Simulation summary

1. Cl3 K2 Tl1 [Immm]: AM05 heat of formation -1.6 eV atom⁻¹
2. In1 N1 Zr2 [P63/mmc]: r2SCAN+rVV10 heat of formation -1.3 eV atom⁻¹
3. Cu2ScGaS4 [I-4]: MS0 heat of formation -0.9 eV atom⁻¹
4. Ba1 Bi1 O6 Pd1 [P312]: HSE heat of formation -0.9 eV atom⁻¹
5. Ge1 O8 Pb2 Si1 [C2/m]: r2SCAN+rVV10 heat of formation -1.6 eV atom⁻¹
6. MgYPdAu [F-43m]: r²SCAN heat of formation -0.8 eV atom⁻¹
7. Cs1 F6 Ge2 Rb1 [Pm]: WC heat of formation -2.5 eV atom⁻¹
8. K1 Rh1 Te2 [P-3m1]: SCAN+rVV10 heat of formation -0.7 eV atom⁻¹
9. TaTiMo2 [Cmmm]: GGA-PBEsol heat of formation -0.1 eV atom⁻¹
10. CrSi [P213]: GGA-PBEsol heat of formation -0.4 eV atom⁻¹; vs lab value: formation enthalpy = -53.3 kJ/mol (298 K, Knudsen effusion mass spectrometry)
11. Co3 Fe1 Ni2 [P2/m]: optB86b-vdW (remark: doubtful: it includes the strain energy of another functional's geometry) heat of formation 0.0 eV atom⁻¹
12. Ca2 Cd1 In1 [P4/mmm]: DFT-LDA (remark: doubtful: it includes the strain energy of another functional's geometry) heat of formation -0.5 eV atom⁻¹
13. YGa [Cmcm]: PET-OMAD-S (machine-learned potential) heat of formation -0.7 eV atom⁻¹; vs lab value: formation enthalpy = -140 kJ/mol (powder, high-temperature direct synthesis calorimetry)
14. Ag1 Hg1 Li1 Se4 Si1 [I-4]: AM05 (remark: doubtful: it includes the strain energy of another functional's geometry) heat of formation -0.5 eV atom⁻¹
15. Co2SbAsTe2 [P21]: r²SCAN heat of formation -0.2 eV atom⁻¹
16. Hf3 N1 O1 [R3m]: DFT-LDA heat of formation -2.0 eV atom⁻¹